Computed values

Bi₂O₂ICl [P4mm, no. 99] by G0W0 with spin-orbit coupling → calculated energy band gap 2.45 eV; vs experimental value: Bi2O2ICl (alloy, P4/nmm): band gap = 1.86 eV (optical absorption edge)
NiPdF₆ [R3̄, no. 148] by GGA-PBE → calculated density 4.64 g/cm³, ΔE vs. competing phases -52 meV per atom, E_coh 3.40 eV/atom
MgBeO₂ [P4̄m2, no. 115] by r²SCAN → calculated density 2.96 g/cm³, ΔE vs. competing phases 225 meV per atom, E_coh 5.55 eV/atom
CsSbF₆ [F4̄3m, no. 216] by HSE → calculated energy band gap 8.18 eV
LiRh₄S₈ [P3̄m1, no. 164] by r²SCAN → ΔH_f -0.58 eV/atom
Cr3VO8 [Immm] by r²SCAN+U → calculated energy band gap 0.00 eV
La3CuZn2Sn3 [P-62m] by r²SCAN → ΔH_f -0.70 eV/atom
hcp Ni by GGA-PBE → calculated density 8.93 g/cm³, ΔE vs. competing phases 28 meV per atom, E_coh 4.73 eV/atom, N(E_F) 2.24 per eV per atom; vs experimental value: Ni (fcc, Fm-3m): density = 8.9 g/cm³ (298 K), cohesive energy = 4.44 eV per atom
Pt₈Si₃ [Pm3̄m, no. 221] by r²SCAN → magnetic moment per atom 0.00 μ_B/atom
Cu₂B₂SeS₃ [C2, no. 5] by r²SCAN+rVV10 → calculated density 4.61 g/cm³, ΔE vs. competing phases 17 meV per atom, E_coh 4.47 eV/atom
TlCaHfF₇ [Cmcm, no. 63] by r²SCAN0 → calculated energy band gap 7.67 eV
NbI₂Cl₂ [Immm, no. 71] by r²SCAN+rVV10 → calculated density 4.60 g/cm³, ΔE vs. competing phases -21 meV per atom, E_coh 3.58 eV/atom
ReMnSi [Pnma, no. 62] by r²SCAN with spin-orbit coupling, self-consistent → self-consistent r2SCAN magnetocrystalline anisotropy constant K 6.45 MJ/m³, self-consistent r2SCAN magnetic anisotropy energy per magnetic atom 1.668 meV
LiTiPtGa [F4̄3m, no. 216], start: r²SCAN by G0W0@r²SCAN → lowest direct E_g^QP (G0W0 from r2SCAN) 1.82 eV, energy difference between the lowest direct and fundamental quasiparticle gaps (G₀W₀, r²SCAN starting point) 0.45 eV
LiGdW₂O₈ [P2/c, no. 13] by HSE → calculated direct gap E_g^dir 5.14 eV, calculated density 7.73 g/cm³
MnCo2Ni [Fm-3m] by r²SCAN → calculated density 8.39 g/cm³, E_coh 4.32 eV/atom, N(E_F) 1.006 per eV per atom
KCaSb [P4/nmm, no. 129] by r²SCAN → calculated density 2.85 g/cm³, ΔE vs. competing phases -77 meV per atom, E_coh 2.82 eV/atom
NaLaOsH₆ [F4̄3m, no. 216] by r²SCAN → V/N 10.9 Å^3/atom
La₆CoSi₃ [C2/m, no. 12] by r²SCAN → calculated density 5.84 g/cm³, ΔE vs. competing phases 51 meV per atom, E_coh 4.73 eV/atom, N(E_F) 0.63 per eV per atom
Sr2CrVO6 [P63mc] by r²SCAN+U → largest local moment 2.22 μ_B, magnetisation μ_0M 0.00 T, energetic preference for ferromagnetism over the lowest-lying alternative ordering -21 meV per magnetic atom
AgScTi2Te6 [P-31m] by r²SCAN → V/N 27.9 Å^3/atom
NaNb₃Se₆ [P6₃22, no. 182] by r²SCAN+rVV10 → V/N 23.6 Å^3/atom
Al₃CrO₆ [P1̄, no. 2] by r²SCAN+U → V/N 8.8 Å^3/atom
Np2SbO2 [I4/mmm] by GGA-PBE → calculated density 11.08 g/cm³, ΔE vs. competing phases -118 meV per atom, E_coh 5.93 eV/atom, N(E_F) 1.96 per eV per atom
MnMoSCl₃ [C2/c, no. 15] by r²SCAN+U → largest local moment 4.43 μ_B, magnetisation μ_0M 0.00 T, energetic preference for ferromagnetism over the lowest-lying alternative ordering -188.8 meV per magnetic atom
KNaBiAs [P2₁/c, no. 14] by r²SCAN+rVV10 → calculated direct gap E_g^dir 0.84 eV
K₂NaTiF₆ [Fm3̄m, no. 225] by r²SCAN → V/N 14.6 Å^3/atom
CsSn [P42/nmc] by r²SCAN → V/N 46.2 Å^3/atom; vs experimental value: CsSn (I41/acd): volume = 45.51 Å³/atom (295 K, diffraction)
EuAu3 [Cmcm] by r²SCAN → ΔH_f -0.68 eV/atom
CsBi2F7 [Fm-3m] by r²SCAN → ΔH_f -2.38 eV/atom
CsAgHfTe₃ [P2₁/m, no. 11] by r²SCAN+rVV10 → V/N 33.7 Å^3/atom
ErRhBe [Pnma] by GGA-PBE → ΔH_f -0.63 eV/atom